Tl6SI4 (P4/mnc) | r2SCAN-L | a: 9.380 Å | lattice parameter c: 9.840 Å; vs experiment: a = 9.176, c = 9.588 Å (293 K, diffraction)